Benchmark for BaMgF4 (Cmc21)

### Transverse speed of sound
| source | value | notes |
|---|---|---|
| r2SCAN | 2.74 km/s | calculated |
| experiment | 2.704 km/s | orthorhombic, 293 K, Hill average of single-crystal constants, ultrasonic pulse |

### Polarization
| source | value | notes |
|---|---|---|
| r2SCAN | 8.2 μC/cm² | calculated |
| r2SCAN, at 0 K, by one route | 8.2 μC/cm² | calculated |
| experiment | 7.7 μC/cm² | spontaneous polarisation |

### Density
| source | value | notes |
|---|---|---|
| r2SCAN+rVV10 | 4.64 g/cm³ | calculated |
| PBE0 | 4.45 g/cm³ | calculated |
| r2SCAN | 4.54 g/cm³ | calculated |
| HSE06 | 4.45 g/cm³ | calculated |
| HSEsol | 4.63 g/cm³ | calculated |
| PBE | 4.32 g/cm³ | calculated |
| experiment | 4.539 g/cm³ | orthorhombic, 293 K, X-ray density |
| experiment | 4.5 g/cm³ | - |

### Longitudinal speed of sound
| source | value | notes |
|---|---|---|
| r2SCAN | 4.84 km/s | calculated |
| experiment | 4.807 km/s | orthorhombic, 293 K, Hill average of single-crystal constants, ultrasonic pulse |

### Shear modulus
| source | value | notes |
|---|---|---|
| PBE0 | 31.6 GPa | calculated |
| BEEF-vdW | 27.6 GPa | calculated |
| HSE06 | 31.4 GPa | calculated |
| HSE06+D3 | 34.1 GPa | calculated |
| revPBE+D3 | 28.5 GPa | calculated |
| optB88-vdW | 32.3 GPa | calculated |
| LDA | 35.6 GPa | calculated |
| rVV10 | 31.9 GPa | calculated |
| vdW-DF2 | 30 GPa | calculated |
| PBE | 28.3 GPa | calculated |
| r2SCAN+D3 | 35.1 GPa | calculated |
| PBEsol | 31.2 GPa | calculated |
| optB86b-vdW | 32 GPa | calculated |
| r2SCAN | 34 GPa | calculated |
| experiment | 33.18 GPa | orthorhombic, 293 K, Hill average of single-crystal constants, ultrasonic pulse |

### Bulk modulus
| source | value | notes |
|---|---|---|
| PBEsol, Reuss's bound, as under hydrostatic pressure | 57.3 GPa | calculated |
| PBEsol | 61 GPa | calculated |
| LAK, Reuss's bound, as under hydrostatic pressure | 58.7 GPa | calculated |
| RPBE, Reuss's bound, as under hydrostatic pressure | 48.2 GPa | calculated |
| LDA | 66.3 GPa | calculated |
| r2SCANh, Reuss's bound, as under hydrostatic pressure | 58 GPa | calculated |
| vdW-DF2, Reuss's bound, as under hydrostatic pressure | 55 GPa | calculated |
| r2SCAN+rVV10, Reuss's bound, as under hydrostatic pressure | 57 GPa | calculated |
| B3LYP, Reuss's bound, as under hydrostatic pressure | 56.7 GPa | calculated |
| B3LYP | 59.7 GPa | calculated |
| PBE | 57.1 GPa | calculated |
| r2SCAN+D4 | 61.3 GPa | calculated |
| HSE06 | 60.9 GPa | calculated |
| PBE0 | 60.8 GPa | calculated |
| experiment | 60.65 GPa | orthorhombic, 293 K, adiabatic, Hill average of measured single-crystal constants, ultrasonic pulse |

### Volume
| source | value | notes |
|---|---|---|
| r2SCANh | 14.4 Å³/atom | calculated |
| BEEF-vdW | 15.66 Å³/atom | calculated |
| PBE | 15.24 Å³/atom | calculated |
| rev-vdW-DF2 | 14.69 Å³/atom | calculated |
| HSE06+D3 | 14.26 Å³/atom | calculated |
| B3LYP | 15.11 Å³/atom | calculated |
| HSE06 | 14.78 Å³/atom | calculated |
| r2SCAN | 14.48 Å³/atom | calculated |
| BLYP | 15.64 Å³/atom | calculated |
| r2SCAN, at 300 K with vibrations | 14.77 Å³/atom | calculated |
| AM05 | 14.81 Å³/atom | calculated |
| PBEsol | 14.46 Å³/atom | calculated |
| optB86b-vdW | 14.62 Å³/atom | calculated |
| LDA | 13.62 Å³/atom | calculated |
| experiment | 14.43 Å³/atom | 10 K, diffraction |
| experiment | 14.44 Å³/atom | 100 K, diffraction |
| experiment | 14.53 Å³/atom | 250 K, diffraction |